First-principles data

At the MACE-MPA-0 (machine-learned potential) level, Ba2CuS3 (Immm) shows a softest optical mode frequency at q = 0 (negative if unstable) of 44.65 cm⁻¹.

At the GGA-PBEsol level, CuIrLaCa (P3m1, #156) shows an atomic volume of 23.7 Å^3/atom.

According to r²SCAN, Ga2MgTe4 (I-4, #82) has a second-order elastic constant C33 of 45.38 GPa, a second-order elastic constant C44 of 24.89 GPa, a Poisson's ratio from the Hill-averaged bulk and shear moduli of 0.261, a longitudinal sound velocity v_l (polycrystalline) of 3.260 km/s, a S-wave velocity of the polycrystalline material of 1.854 km/s and an elastic Debye temperature θ_D of 191.9 K.

According to GGA-PBEsol, SnGeSi4 (I-4m2, #119) (applied [110]–[001] shear of +1.2%) has a softest optical mode frequency at q = 0 (negative if unstable) of 75.60 cm⁻¹.

At the SevenNet-l3i5 (machine-learned potential) level, Na2PbCdCl6 (R3) shows a softest optical mode frequency at q = 0 (negative if unstable) of 55.24 cm⁻¹.

At the HSEsol level, In2ZnO4 (Imma, #74) shows a calculated minimum direct energy gap of 1.966 eV.

At the AM05 level, HfRb2Cl4Br2 (I4/mmm, #139) shows a calculated minimum direct energy gap of 3.563 eV.

According to SG4, Al4AgCuSr2Si2 (C2, #5) has an atomic volume of 19.5 Å^3/atom.

At the GGA-PBEsol level, Li3Ag2HgAt6 (P31m) (on the lattice of Li3Ag2AuAt6) shows an electronic density of states near the Fermi level (within about 0.4 eV) of 0.224 states/eV per atom.

According to PBEsol+SOC, RuLuNaH6 (F-43m, #216) (applied [110]–[001] shear of +2.25%) has a calculated E_g of 2.49 eV.

At the HSE06 level, NiCoHfSi3 (R3m, #160) (-1% biaxial strain parallel to (0001)) shows an atomic volume of 14.2 Å^3/atom.

At the GGA-PBEsol level, AlIn3NP3 (Cm) (+1.2% shear strain between [100] and [010]) (remark: without LO-TO splitting) shows a highest Γ-point phonon frequency of 651 cm⁻¹.

According to r²SCAN, ordered InP0.8As0.2 (I-4m2, #119) has a softest optical mode frequency at q = 0 (negative if unstable) of 49.46 cm⁻¹, a direction-averaged lattice contribution to the thermal conductivity at 300 K of 35.37 W/(m·K), a lattice contribution to the thermal conductivity normal to the c axis at 300 K of 39.10 W/(m·K) and a mean κ_lat of the monoisotopic crystal at T = 300 K of 35.51 W/(m·K).

According to r²SCAN, Zn3Cd2NiO6 (R3, #146) has a softest optical mode frequency at q = 0 (negative if unstable) of 63.63 cm⁻¹.

According to r2SCAN+SOC, InRh2Sc (Fm-3m, #225) has an atomic volume of 16.3 Å^3/atom.

At the SevenNet-l3i5 (machine-learned potential) level, β-Mg2SiO4 (remark: without LO-TO splitting) shows a highest Γ-point phonon frequency of 904 cm⁻¹. As measured, Mg2SiO4 (Fd-3m) has a highest zone-centre phonon of 834 cm⁻¹ (Raman).